MN15 run on Ga3AlAs2Sb2 in Pm, no. 6 finished: calculated widest gap near the Fermi level = 1.865 eV, calculated gap between filled and empty levels = 1.865 eV
r2SCAN run on Be3Cd2Zn2Se7 in Cm, no. 8, arsenic-for-selenium substitution (site 2 of 7), 1 in 21 finished: calculated widest gap near the Fermi level = 1.858 eV, calculated gap between filled and empty levels = 0.000 eV
HSE06 run on chalcopyrite zinc silicon arsenide in I-42d, no. 122 finished: calculated widest gap near the Fermi level = 1.790 eV, calculated gap between filled and empty levels = 1.790 eV; vs measured: band gap = 1.7 eV
HSE12 run on Si in Ia-3, W substituting for Si, 1 in 64 (remark: doubtful: a hybrid seldom loses a moment, so this one has probably kept a false state from its start) finished: calculated widest gap near the Fermi level = 0.335 eV, calculated gap between filled and empty levels = 0.335 eV, net spin moment of the cell = 0.000 μB, largest spin moment on one atom = 0.018 μB; vs measured: undoped Si (BC8, Ia-3): band gap = 0.03 eV (direct)
HSE06 run on LiV3O8 (lithium trivanadate) in P21/m, no. 11 finished: calculated widest gap near the Fermi level = 2.971 eV, calculated gap between filled and empty levels = 2.971 eV
HSE06 run on Ag2CdSnS3Se in Cm, no. 8, zinc-for-silver substitution, 1 in 8 (remark: doubtful) finished: calculated widest gap near the Fermi level = 0.948 eV
HSE06 run on CdHgZn2Te4 in Amm2, no. 38, indium-for-mercury substitution, 1 in 4 finished: calculated widest gap near the Fermi level = 0.977 eV, calculated gap between filled and empty levels = 0.000 eV
HSE06 run on AsP, germanium-for-arsenic substitution in a sheet, 6.25% Ge (remark: doubtful) finished: calculated widest gap near the Fermi level = 1.264 eV
GW (G₀W₀@r²SCAN) run on K2FeC4O4 in Fddd, no. 70, rhenium-for-iron substitution, 1 in 4 finished: calculated widest gap near the Fermi level = 2.239 eV, calculated gap between filled and empty levels = 2.068 eV
r2SCAN run on Pb2CdSeTe2 in P3m1, no. 156, neutral cadmium-on-tellurium antisite defect (next to 6 Pb), 24-atom cell finished: calculated widest gap near the Fermi level = 0.413 eV, calculated gap between filled and empty levels = 0.000 eV
LDA run on K4CdBr6 in R-3c finished: calculated widest gap near the Fermi level = 3.100 eV, calculated gap between filled and empty levels = 3.100 eV
HSE12 run on Mg2TiO4 in P4122, Mn substituting for Ti, 1 in 4 finished: calculated widest gap near the Fermi level = 4.608 eV, calculated gap between filled and empty levels = 4.608 eV, net spin moment of the cell = 3 μB, largest spin moment on one atom = 3.031 μB
TPSS run on CdAt2, sheet finished: calculated widest gap near the Fermi level = 2.116 eV, calculated gap between filled and empty levels = 2.116 eV
HSE06+D3(BJ) run on MgZnSe2 in P3m1, no. 156, neutral missing zinc atom (site 3 of 3), 36-atom cell finished: calculated widest gap near the Fermi level = 2.124 eV, calculated gap between filled and empty levels = 0.169 eV, net spin moment of the cell = 2 μB, largest spin moment on one atom = 0.353 μB
HSE06 run on cubic perovskite potassium tantalate, chromium-for-tantalum substitution, 25% Cr finished: calculated widest gap near the Fermi level = 2.328 eV, calculated gap between filled and empty levels = 2.328 eV, net spin moment of the cell = 1 μB, largest spin moment on one atom = 1.045 μB; vs measured: undoped KTaO3 (Pm-3m): band gap = 3.5 eV (powder, diffuse reflectance)
ωB97X run on Cs2BaCd2Te4 in P-1, no. 2, selenium-for-tellurium substitution (3-fold site), 1 in 12 finished: calculated widest gap near the Fermi level = 6.200 eV, calculated gap between filled and empty levels = 6.200 eV
r2SCAN run on chalcopyrite CuAlS2 in I-42d, Ge substituting for Cu, 1 in 10 finished: calculated widest gap near the Fermi level = 1.440 eV, calculated gap between filled and empty levels = 0.148 eV; vs measured: undoped CuAlS2 (chalcopyrite, I-42d): band gap = 3.5 eV (direct)
HSEsol run on MgAs2 in I4122, no. 98, calcium-for-magnesium substitution, 1 in 8 finished: calculated widest gap near the Fermi level = 1.322 eV, calculated gap between filled and empty levels = 1.322 eV
PBE0 run on Mg7ZnO8 in R-3m, no. 166 finished: calculated widest gap near the Fermi level = 6.183 eV, calculated gap between filled and empty levels = 6.183 eV
PBEsol run on MgCu2SiTe4 in I-42m, no. 121 finished: calculated widest gap near the Fermi level = 0.706 eV, calculated gap between filled and empty levels = 0.706 eV
DD-r²SCANH run on Mg5Zn3Se8 in Cmm2, no. 35, bismuth-for-zinc substitution (site 2 of 2), 1 in 6 (remark: doubtful) finished: calculated widest gap near the Fermi level = 1.414 eV
GW (G₀W₀@HSE06) run on SrO2 in Cmcm, Ba substituting for Sr, 25% Ba finished: calculated widest gap near the Fermi level = 5.567 eV, calculated gap between filled and empty levels = 5.567 eV
HSE06 run on M-yttrium tantalate in C2/c, no. 15, rhenium-for-tantalum substitution, 1 in 4 finished: calculated widest gap near the Fermi level = 2.369 eV, calculated gap between filled and empty levels = 2.369 eV, net spin moment of the cell = 2 μB, largest spin moment on one atom = 1.016 μB; vs measured: undoped YTaO4 (C2/c): optical gap = 5.0 eV (single crystal, absorption edge from Tauc plots of polarized transmittance)
r²SCANh run on Cs2CuAuCl6 in I4/mmm, no. 139, fluorine-for-chlorine substitution (next to 1 Au), 1 in 18 finished: calculated widest gap near the Fermi level = 2.350 eV, calculated gap between filled and empty levels = 0.734 eV